DFT results

crystal; space group; case; method; computed band gap [eV]; experimental value
LiNO2 (010); Imm2; film 12.9 angstroms in thickness; HSE06@PBE; 3.81; -
SnSSe; P3m1; atomically thin sheet, 1-layer-thick film; r²SCAN; 1.22; SnSSe (alloy, P-3m1): band gap = 1.59 eV (nanostructure, diffuse reflectance)
cadmium sulfide (10-10); P63/mmc; film 6.6 angstroms in thickness; HSE06@PBE; 1.55; bulk CdS (wurtzite, zincblende): band gap = 2.42 eV (300 K, direct)
AlBN2 (11-20); R3m; film 8.6 angstroms in thickness; HSE06@PBE; 3.82; -
zinc-blende GaBi; F-43m; (110) surface, 11.2 Å film; GGA-PBEsol; 0.00; -
rutile tin dioxide (100); P42/mnm; film 9.6 angstroms in thickness; GGA-PBE; 1.51; bulk SnO2 (P42/mnm): band gap = 3.6 eV (300 K, optical)
PbBi; P21/m; (010) surface, 13.4 Å film; GGA-PBEsol; 0.00; -
aluminum tantalate; -; (001) thin film, approximately 10 Å thick, with Se on the outermost O sites; HSEsol; 1.89; -
CdRh2O4; Fd-3m; -; HSE06@PBE; 2.46; -
titanium dioxide; I-42d; -; vdW-DF-cx; 3.37; TiO2 (phase not stated): band gap = 3.0 eV (298 K)
quartz (silica); P3121; (0001) surface, film 5.4 angstroms in thickness; PBE+D3; 3.44; bulk SiO2 (hexagonal, P3121): band gap = 8.9 eV (direct)
Na3Sn; I4/mmm; -; GGA-PBEsol; 0.00; -
ordered GaTe0.5Se0.5; -; atomically thin sheet; HSE06@PBE; 2.59; -
Nb2ScYO8; P2; -; B3LYP; 5.19; -
Ga4P2AsSb (11-20); R3m; film 10.2 angstroms in thickness; HSEsol; 1.16; -
Sn2SiGeO8; Pmmm; -; GGA-PBE; 1.11; -
γ-Y2Si2O7; P21/c; (010) surface, 10.8 Å film; LDA; 4.01; -
alpha-germanium selenide; -; atomically thin sheet, 1-layer-thick film; HSE06@PBE; 1.61; GeSe (Pnma): band gap = 1.26 eV (nanostructure, 4 layers, diffuse reflectance)
GaAlPSb; R3m; -; revPBE; 0.00; -
Sn3TiSi4S16; I-4m2; -; PBE0; 2.28; -
antimony trisulfide; R-3m; -; HSEsol; 0.69; Sb2S3 (Pnma): band gap = 1.7 eV (0 K)
PdPtSe2S2; Pc; atomically thin sheet, 2L; rev-vdW-DF2; 0.92; -
W2VSi6 (001); Immm; film 14.3 angstroms in thickness; r²SCAN; 0.00; -
LiAsSe2 (110); C2/m; film 10.8 angstroms in thickness; HSE06@PBE; 0.95; bulk LiAsSe2 (Cc): band gap = 1.06 eV (powder)